DFT-PBEsol predicts that AgAl₂Cl₈Cu [No. 81] has a D_calc of 2.684 g/cc, an average distance from each atom to its closest neighbor of 2.200 Å, a lattice parameter a of 5.583 Å, a c-axis length of 10.10 Å and an Al-site bond length averaged over the 4 nearest neighbours of 2.157 Å.
DFT (LDA) predicts that NRhRu₃ [No. 221] has a D_calc of 11.53 g/cc, an average distance from each atom to its closest neighbor of 2.126 Å, a lattice parameter a of 3.926 Å and a Ru-site bond length averaged over the 2 nearest neighbours of 1.963 Å.
DFT-PBEsol predicts that AgAs₂MnSr [No. 119] has a D_calc of 6.356 g/cc, an average distance from each atom to its closest neighbor of 2.720 Å, a lattice parameter a of 4.167 Å, a c-axis length of 12.04 Å and an Ag-site bond length averaged over the 4 nearest neighbours of 2.573 Å.
DFT-r2SCAN predicts that Ga₂STe [No. 166] has a D_calc of 5.800 g/cc, an average distance from each atom to its closest neighbor of 2.735 Å, a lattice parameter a of 3.931 Å, a c-axis length of 19.20 Å and a Ga-site bond length averaged over the 6 nearest neighbours of 2.780 Å.
DFT-PBEsol gives GePdTi [No. 189] a D_calc of 8.244 g/cc, an average distance from each atom to its closest neighbor of 2.549 Å, a lattice parameter a of 6.553 Å, a c-axis length of 3.687 Å and a Pd-site bond length averaged over the 12 nearest neighbours of 2.790 Å. As measured, it has a = 6.603, c = 3.7 Å (X-ray diffraction).
rev-vdW-DF2 predicts that Cr₃O₁₂W [No. 6] has a D_calc of 4.599 g/cc, an average distance from each atom to its closest neighbor of 1.687 Å, a lattice parameter a of 4.041 Å, a unit-cell parameter b of 3.522 Å, a c-axis length of 13.49 Å and a lattice angle β of the conventional cell of 90.24 degrees.
DFT-PBEsol gives As₄BIn₃ [No. 8] a D_calc of 5.665 g/cc, an average distance from each atom to its closest neighbor of 2.357 Å, a lattice parameter a of 13.52 Å, a unit-cell parameter b of 4.048 Å, a c-axis length of 7.106 Å and a lattice angle β of the conventional cell of 99.00 degrees.
DFT-PBE gives cubic PbHfO3 [Pm-3m] a D_calc of 9.941 g/cc, an average distance from each atom to its closest neighbor of 2.257 Å, a lattice parameter a of 4.169 Å and a Hf-site bond length averaged over the 6 nearest neighbours of 2.084 Å.
DFT-PBE predicts that Mn₂Ni [No. 139] (remark: not the ground state) has a D_calc of 8.536 g/cc, an average distance from each atom to its closest neighbor of 2.442 Å, a lattice parameter a of 2.442 Å, a c-axis length of 10.99 Å and a Mn-site bond length averaged over the 12 nearest neighbours of 2.494 Å.
DFT-PBEsol gives GeMgO₂ [No. 156] a D_calc of 3.776 g/cc, an average distance from each atom to its closest neighbor of 2.010 Å, a lattice parameter a of 3.279 Å, a c-axis length of 18.27 Å and a Ge-site bond length averaged over the 4 nearest neighbours of 2.268 Å.
DFT-PBEsol gives hcp Sr [P63/mmc] a D_calc of 2.780 g/cc, an average distance from each atom to its closest neighbor of 4.191 Å, a lattice parameter a of 4.191 Å, a c-axis length of 6.884 Å and a Sr-site bond length averaged over the 12 nearest neighbours of 4.199 Å. As measured, it has a density of 2.55 g/cm³ (hcp, 521 K, X-ray) and a = 4.28, c = 7.05 Å (β, hP2, above 213 °C).
DFT-PBEsol predicts that H₂OPbSn [No. 59] has a D_calc of 7.297 g/cc, an average distance from each atom to its closest neighbor of 2.124 Å, a lattice parameter a of 7.415 Å, a unit-cell parameter b of 7.654 Å, a c-axis length of 5.516 Å and a H-site bond length averaged over the 4 nearest neighbours of 2.407 Å.
PBE+D3(BJ) predicts that AlGa₃N₄ [No. 44] has a D_calc of 4.641 g/cc, an average distance from each atom to its closest neighbor of 1.841 Å, a lattice parameter a of 3.201 Å, a unit-cell parameter b of 11.80 Å, a c-axis length of 5.536 Å and a Ga-site bond length averaged over the 3 nearest neighbours of 1.855 Å.
DFT-PBEsol gives O₉Pb₃Sn₂Zr [No. 99] a D_calc of 8.684 g/cc, an average distance from each atom to its closest neighbor of 2.138 Å, a lattice parameter a of 4.104 Å and a c-axis length of 12.42 Å.
DFT-PBE gives AlAs₂Ga₂N [No. 156] a D_calc of 4.705 g/cc, an average distance from each atom to its closest neighbor of 2.207 Å, a lattice parameter a of 3.805 Å, a c-axis length of 9.298 Å and a N-site bond length averaged over the 4 nearest neighbours of 2.165 Å.
PBE+D3(BJ) predicts that HfSe₄Ta [No. 10] has a D_calc of 8.342 g/cc, an average distance from each atom to its closest neighbor of 2.614 Å, a lattice parameter a of 6.088 Å, a unit-cell parameter b of 3.563 Å, a c-axis length of 6.196 Å and a lattice angle β of the conventional cell of 90.10 degrees.